Calculated properties

## orthorhombic CaF2 in No. 62
PBEsol results
a: 5.902 angstrom
unit-cell parameter b: 3.561 angstrom
unit cell dimension c: 6.949 angstrom
experimental value: a = 6.018, b = 3.614, c = 7.023 Å (single crystal, single-crystal X-ray diffraction, on the paper's own axes)

## β-Ga2O3
PBEsol results
a: 12.28 angstrom
unit-cell parameter b: 3.050 angstrom
unit cell dimension c: 5.814 angstrom
mass per unit volume: 5.885 g/cm³
mean nearest-neighbour distance: 1.868 angstrom
lattice parameter β (conventional cell): 103.7 degrees
experimental value: a = 12.214, b = 3.037, c = 5.798 Å (beta (monoclinic), on the paper's own axes), density = 5.88 g/cm³ (β, X-ray density)

## rhombohedral Sn3PtS7Se in No. 160
r2SCAN results
a: 7.435 angstrom
unit cell dimension c: 17.65 angstrom

## Zn4SO3 in P-43m, N substituting for O, 1 in 12
PBE results
a: 4.817 angstrom
average bond length at the dopant site (4 nearest neighbors): 1.985 angstrom
per-atom volume change ΔV/V_0: -0.059 %

## orthorhombic TiWSi4 in No. 22
LDA results
a: 4.623 angstrom
unit-cell parameter b: 8.148 angstrom
unit cell dimension c: 8.480 angstrom
mass per unit volume: 7.153 g/cm³
mean nearest-neighbour distance: 2.490 angstrom
shortest interatomic distance d_min: 2.468 angstrom

## rhombohedral Y2ScGaN4 in No. 166, Ca_Y, x_Ca = 12.5%
r2SCAN results
a: 3.306 angstrom
unit cell dimension c: 31.70 angstrom
average bond length at the dopant site (6 nearest neighbors): 2.429 angstrom
per-atom volume change ΔV/V_0: -0.047 %

## rhombohedral ordered In1.5Al0.5O3 in No. 146
PBEsol results
a: 5.325 angstrom
unit cell dimension c: 14.04 angstrom

## trigonal InAl5N6 in No. 156, C_N (site 4 of 6), x_C = 5.56%
PBEsol results
a: 3.194 angstrom
unit cell dimension c: 15.42 angstrom
average bond length at the dopant site (4 nearest neighbors): 1.972 angstrom
per-atom volume change ΔV/V_0: 0.958 %

## orthorhombic SnGe5 in No. 44, As_Ge (next to 2 Ge and 2 Sn), +1.6% (100) biaxial strain ({110} of the parent cubic lattice), 10% As-doped
PBEsol results
a: 4.108 angstrom
unit-cell parameter b: 12.55 angstrom
unit cell dimension c: 5.927 angstrom
average bond length at the dopant site (4 nearest neighbors): 2.610 angstrom
per-atom volume change ΔV/V_0: 0.615 %

## CsCl-type GdZn
PBE results
a: 3.607 angstrom
mass per unit volume: 7.880 g/cm³
mean nearest-neighbour distance: 3.123 angstrom
shortest interatomic distance d_min: 3.123 angstrom
experimental value: a = 3.602 Å (CsCl type), density = 7.923 g/cm³ (CsCl type, powder, 302 K, X-ray diffraction)

## Hf3ZrS8 in C2/m, Br substituting for S (site 1 of 4), 6.25% Br
PBE+D3(BJ) results
a: 24.07 angstrom
unit-cell parameter b: 3.601 angstrom
unit cell dimension c: 6.241 angstrom
average bond length at the dopant site (3 nearest neighbors): 2.763 angstrom
per-atom volume change ΔV/V_0: 0.831 %

## monoclinic HfZr2TiN4 in No. 10, W_Zr (site 2 of 2), (001) biaxial strain ε = +1.2% ({0001} in hexagonal indices), 12.5% W substitution
PBEsol results
a: 5.407 angstrom
unit-cell parameter b: 3.195 angstrom
unit cell dimension c: 5.515 angstrom
average bond length at the dopant site (6 nearest neighbors): 2.268 angstrom
per-atom volume change ΔV/V_0: -0.546 %